{"formula": "Fe1 O3 Ti1", "sg": "R-3c", "xc": "PBEsol+SOC", "remark": "not the ground state", "electronic DOS in a window of about ±0.2 eV centered on the Fermi energy [states/eV per atom]": 0.505, "maximum site-projected spin moment [μ_B]": 3.548, "magnitude of the largest atomic orbital magnetic moment [μ_B]": 0.039, "expt.": "Fe1 O3 Ti1 (ilmenite, R-3): ordered moment = 4 μB (for Fe)"}
{"formula": "C2 Hf2 Ti1 W3", "sg": "P3m1", "xc": "DFT (PBEsol)", "electronic DOS in a window of about ±0.2 eV centered on the Fermi energy [states/eV per atom]": 0.935}
{"formula": "Ge1 Sn1 Te3", "sg": "P-31m", "case": "-3% (0001) biaxial strain", "xc": "hybrid DFT (HSE06)", "electronic DOS in a window of about ±0.2 eV centered on the Fermi energy [states/eV per atom]": 0.247}
{"formula": "Au2 Ga2 Sr1", "sg": "P4/nmm", "case": "under 3 GPa pressure", "xc": "DFT (r2SCAN)", "electronic DOS in a window of about ±0.2 eV centered on the Fermi energy [states/eV per atom]": 0.410}
{"formula": "Sr2Cu3O5", "sg": "Cmmm", "case": "+2% biaxial strain in the (010) plane, other dimensions held", "xc": "BLYP", "electronic DOS in a window of about ±0.2 eV centered on the Fermi energy [states/eV per atom]": 0.324}
{"formula": "Bi2 U1 Y1", "sg": "P4/mmm", "xc": "DFT (LDA)", "electronic DOS in a window of about ±0.2 eV centered on the Fermi energy [states/eV per atom]": 2.479, "mean Fermi velocity ⟨v_F⟩ [10⁵ m/s]": 0.881, "degree of spin polarisation around E_F [%]": 88.64, "maximum site-projected spin moment [μ_B]": 2.270}
{"formula": "Mo1 Ta7", "sg": "P4/mmm", "case": "+2% (001) biaxial strain", "xc": "DFT (r2SCAN)", "electronic DOS in a window of about ±0.2 eV centered on the Fermi energy [states/eV per atom]": 1.194, "half-trace of the in-plane stress tensor (compression negative) [GPa]": 4.698}
{"formula": "C5 Mo2 Ti2 W1", "sg": "R3m", "case": "-2.4% (0001) biaxial strain", "xc": "MS0", "electronic DOS in a window of about ±0.2 eV centered on the Fermi energy [states/eV per atom]": 0.410}
{"formula": "Fe1 Mn2 Pd6", "sg": "Fmmm", "xc": "DFT (PBEsol)", "remark": "not the ground state", "electronic DOS in a window of about ±0.2 eV centered on the Fermi energy [states/eV per atom]": 0.857, "degree of spin polarisation around E_F [%]": -31.03, "maximum site-projected spin moment [μ_B]": 3.665}
{"formula": "Mn2CoPd3", "sg": "Cmmm", "case": "on the lattice of Mn2CoNi3", "xc": "DFT (PBEsol)", "electronic DOS in a window of about ±0.2 eV centered on the Fermi energy [states/eV per atom]": 1.345, "degree of spin polarisation around E_F [%]": 26.95, "maximum site-projected spin moment [μ_B]": 2.335}
{"formula": "Hf2 S6 V1", "sg": "R-3", "case": "under 1 GPa pressure", "xc": "rMGGAC", "remark": "doubtful", "electronic DOS in a window of about ±0.2 eV centered on the Fermi energy [states/eV per atom]": 0.370}
{"formula": "C1 Cr1 Ta1 Zr1", "sg": "P-6m2", "xc": "DFT (LDA)", "electronic DOS in a window of about ±0.2 eV centered on the Fermi energy [states/eV per atom]": 1.171, "degree of spin polarisation around E_F [%]": -4.60, "maximum site-projected spin moment [μ_B]": 0.500}
{"formula": "lanthanum ferrite (LaFeO3)", "sg": "P4/mbm", "xc": "DFT (LDA)", "electronic DOS in a window of about ±0.2 eV centered on the Fermi energy [states/eV per atom]": 0.698, "degree of spin polarisation around E_F [%]": -58.53, "maximum site-projected spin moment [μ_B]": 2.650, "expt.": "LaFeO3 (orthorhombic perovskite, Pnma): ordered moment = 3.9 μB (for Fe)"}
{"formula": "ZrTa3Si2", "sg": "Fmm2", "xc": "SOGGA11", "electronic DOS in a window of about ±0.2 eV centered on the Fermi energy [states/eV per atom]": 0.598}
{"formula": "Bi1 Ni4 Sb1 Sn2", "sg": "I4/mmm", "xc": "hybrid DFT (HSE06)", "remark": "doubtful: the k-mesh, or the interpolation on it, may be too coarse", "electronic DOS in a window of about ±0.2 eV centered on the Fermi energy [states/eV per atom]": 0.485}
{"formula": "Ni1 Si3 Zr1", "sg": "Cmmm", "case": "under 3 GPa pressure", "xc": "DFT (LDA)", "electronic DOS in a window of about ±0.2 eV centered on the Fermi energy [states/eV per atom]": 0.207}